Simulation summary

Within r2SCAN+rVV10, a (010)-oriented surface of HgZn3STe3 (space group No. 38) (d_slab = 21.2 Å) is found to have a γ_surf of 0.47 J m⁻².

The neutral Sr self-interstitial (Sr_i) in SrCuTeO6 (space group No. 149) (27 atoms/cell) was studied in r²SCAN (remark: doubtful), where its electron spin polarization in an energy window around E_F equals 95.76 % and its total magnetic moment per cell equals 5 Bohr magnetons.

Within r²SCAN, K2MnI5Cl (space group No. 107) is found to have an enthalpy of formation of -1.23 eV per atom.

Within PBEsol, FeCo7Pd4 (space group P3m1) is found to have an a of 2.598 Å and a unit cell dimension c of 24.80 Å.

A neutral Fe vacancy defect (VFe) in Ba3Fe2BiO9 (space group No. 164) (30 atoms/cell) was studied in PBEsol+DMFT, where its maximum PM-phase persistent d-shell moment equals 3.745 Bohr magnetons and its highest instantaneous on-site magnetic moment of the d electrons equals 3.909 Bohr magnetons.

Sc2AlN3 (space group C2/m) was studied in HSE06, where its calculated electronic band gap equals 1.51 eV.

θ-TaN (space group No. 187) was studied in LAK, where its density of states within about 0.4 eV of the Fermi energy equals 0.031 states/eV per atom.

Within BLYP, ZrGa2-type TiAl2 is found to have a density of states within about 0.4 eV of the Fermi energy of 0.487 states/eV per atom.

Ta3AlC (space group No. 63) was studied in r²SCAN, where its enthalpy of formation equals -0.53 eV per atom.

Within PBEsol, PbSe (space group No. 194) is found to have a volume of 28.8 Å^3/atom. In experiments on PbSe (Fm-3m), the volume is 28.71 Å³/atom (diffraction).

Mn3Co4Ga (space group No. 139) was studied in r²SCAN, where its net spin moment equals 1.52 Bohr magnetons per atom.

Within HISS, a (100)-oriented slab of Ni2Si (around 8 angstroms thick, outermost nickel swapped out for platinum) is found to have a density of states within about 0.2 eV of the Fermi energy of 0.202 states/eV per atom.

An As substitutional on Si (AsSi) in IrPtSi (space group No. 216) (1-in-8 replacement) was studied in PBEsol, where its substitutional energy equals 1.68 eV.

TiHf2NbC4 (space group R3m) was studied in PBEsol, where its density of states within about 0.2 eV of the Fermi energy equals 0.241 states/eV per atom, its Hill shear modulus equals 201.4 GPa, its Young's modulus E in the Hill approximation equals 483.5 GPa, its elastic stiffness c11 equals 531.6 GPa, its elastic stiffness c12 equals 129.8 GPa and its elastic stiffness c13 equals 147.2 GPa.

Within HSE06, a (110)-oriented surface of HfZr2NbN4 (space group No. 123) (d_slab = 11.2 Å) (remark: doubtful: it includes the strain energy of another functional's geometry) is found to have a γ_surf of 1.45 J m⁻².

Within r²SCAN, a (110)-oriented surface of CsAuC2 (space group No. 123) (d_slab = 13.4 Å) is found to have an electron affinity (EA) of 2.58 eV.